Calculated properties

compound & space group & case & theory & remark & result & measured \\
\hline
YSc$_{3}$In$_{2}$N$_{6}$ & P2/m, no. 10 & - & HISS & - & computed smallest valence-to-conduction band gap at the same k-point 2.510 eV & - \\
germanium nitride & I-43d, no. 220 & - & LDA & - & computed smallest valence-to-conduction band gap at the same k-point 1.956 eV & - \\
Ti$_{2}$Pt$_{2}$GeSi & R3m, no. 160 & ε$_{biax}$ = -3% in the (0001) plane, all other strains zero & HSE06 & - & computed smallest valence-to-conduction band gap at the same k-point 2.102 eV & - \\
β-Si3N4 & P63/m & +1.5% biaxial strain in the (0001) plane, other dimensions held & GFN1-xTB (tight binding) & - & computed smallest valence-to-conduction band gap at the same k-point 4.883 eV & unstrained Si3N4 (c (cubic), Fd-3m): band gap 4.8 eV \\
ordered GaTe$_{0.5}$S$_{0.5}$ & P-3m1, no. 164 & shear strain of +4.5% between the [1-100] and [0001] directions & r²SCAN+D4 & - & computed smallest valence-to-conduction band gap at the same k-point 1.108 eV & - \\
CsAgC$_{2}$ & P4$_{2}$/mmc, no. 131 & - & HSE06 & - & computed smallest valence-to-conduction band gap at the same k-point 3.465 eV & - \\
YSc$_{2}$In$_{3}$N$_{6}$ & P3m1, no. 156 & - & LDA & - & computed smallest valence-to-conduction band gap at the same k-point 1.532 eV & - \\
W$_{3}$MoS$_{3}$Se$_{5}$ & P3m1, no. 156 & pressure: 4.5 GPa & LDA & - & computed smallest valence-to-conduction band gap at the same k-point 1.259 eV & - \\
SiBr4 & I-42m & at 2 GPa & evGW@r²SCAN & - & computed smallest valence-to-conduction band gap at the same k-point 7.540 eV & - \\
Rb$_{3}$Ag$_{3}$Sb$_{2}$ & R-3m, no. 166 & using the Cs$_{3}$Ag$_{3}$Sb$_{2}$ cell parameters & HSE06 & - & computed smallest valence-to-conduction band gap at the same k-point 1.824 eV & - \\
NaBeP & P6$_{3}$/mmc, no. 194 & - & HSE06 & - & computed smallest valence-to-conduction band gap at the same k-point 2.477 eV & - \\
scandium tantalate & C2/c, no. 15 & - & evGW0@r²SCAN & - & computed smallest valence-to-conduction band gap at the same k-point 6.094 eV & - \\
magnesium oxide & P6$_{3}$mc, no. 186 & using the ZnO cell parameters & HSE03 & - & computed smallest valence-to-conduction band gap at the same k-point 5.046 eV & unstrained MgO (Fm-3m): band gap 7.8 eV \\
LuScTe2BrCl & Pmm2 & - & rVV10 & - & computed smallest valence-to-conduction band gap at the same k-point 0.815 eV & - \\
BiNO2F6 & Cmmm & at 1.5 GPa & HSE06+D3 & - & computed smallest valence-to-conduction band gap at the same k-point 5.271 eV & - \\
Na$_{2}$AlF$_{5}$ & P4/mmm, no. 123 & - & sX-LDA & - & computed smallest valence-to-conduction band gap at the same k-point 8.629 eV & - \\
InAl$_{2}$Te$_{3}$ & C2/m, no. 12 & - & r²SCAN+D4 & - & computed smallest valence-to-conduction band gap at the same k-point 1.812 eV & - \\
La$_{4}$Ti$_{3}$O$_{12}$ & R-3, no. 148 & biaxial ε$_{∥}$ = -1.2%, (11-20) plane & HSE06 & - & computed smallest valence-to-conduction band gap at the same k-point 4.474 eV & unstrained La4Ti3O12 (R-3): band gap 3.9 eV (powder, diffuse reflectance) \\
zinc-blende beryllium selenide & F-43m, no. 216 & biaxial ε$_{∥}$ = -0.5%, (001) plane & HSE06 & - & computed smallest valence-to-conduction band gap at the same k-point 5.431 eV & unstrained BeSe (zincblende, F-43m): smallest direct gap 5.5 eV (direct gap at zone centre) \\
MgCdZnO$_{3}$ & P3m1, no. 156 & biaxial ε$_{∥}$ = -1.5%, (0001) plane & HSE06 & - & computed smallest valence-to-conduction band gap at the same k-point 1.839 eV & - \\
lithium hexafluorobismuthate & P312, no. 149 & - & HISS+SOC & - & computed smallest valence-to-conduction band gap at the same k-point 6.679 eV & - \\
Al$_{3}$AsSb$_{2}$ & P3m1, no. 156 & pressure: 2 GPa & HSE06 & - & computed smallest valence-to-conduction band gap at the same k-point 1.202 eV & - \\
ordered Ge$_{0.25}$Si$_{0.75}$ & P-4m2, no. 115 & - & HSE03 & - & computed smallest valence-to-conduction band gap at the same k-point 1.085 eV & - \\
HgSbO$_{2}$I & P2$_{1}$/m, no. 11 & - & HSE06 & doubtful: it relaxed to a cell whose proportions differ from the given one's by over 8% & computed smallest valence-to-conduction band gap at the same k-point 2.759 eV; hole effective mass m$_{h}$* harmonically averaged over directions 1.037 m₀; polycrystalline shear modulus in the Voigt-Reuss-Hill approximation 8.35 GPa; polycrystalline Young's modulus (Hill) 20.15 GPa; Poisson's ratio ν$_{H}$ in the Hill approximation 0.207; longitudinal acoustic velocity (polycrystalline average) 1.911 km s⁻¹ & - \\
AgCd$_{2}$InS$_{4}$ & I-42m, no. 121 & biaxial ε$_{∥}$ = -4.5%, (001) plane & DD-r²SCANH & - & computed smallest valence-to-conduction band gap at the same k-point 2.066 eV & - \\
CsSnP & R3m, no. 160 & - & r²SCAN+D3(BJ) & - & computed smallest valence-to-conduction band gap at the same k-point 0.825 eV & - \\
Pb$_{2}$HgO$_{2}$I$_{2}$ & C2/m, no. 12 & - & B3LYP & - & computed smallest valence-to-conduction band gap at the same k-point 3.241 eV & - \\
beryllium oxide & F-43m, no. 216 & - & sX-LDA & - & computed smallest valence-to-conduction band gap at the same k-point 9.348 eV & BeO (P63mc): band gap 10.6 eV \\
chalcopyrite zinc tin antimonide & - & - & HSE06 & - & computed smallest valence-to-conduction band gap at the same k-point 0.491 eV & band gap 0.4 eV (chalcopyrite, 298 K) \\
gamma-magnesium orthogermanate & - & - & DD-r²SCANH & - & computed smallest valence-to-conduction band gap at the same k-point 6.833 eV & Mg2GeO4 (spinel, Fd-3m): optical gap 5.1 eV (film, spectroscopic ellipsometry) \\
zinc hexafluorostannate & R-3, no. 148 & ε$_{biax}$ = +3% in the (0001) plane, all other strains zero & PBEsol & - & computed smallest valence-to-conduction band gap at the same k-point 3.693 eV & - \\
Sc$_{2}$InAlN$_{4}$ & Cmmm, no. 65 & - & sX-LDA & - & computed smallest valence-to-conduction band gap at the same k-point 1.869 eV & - \\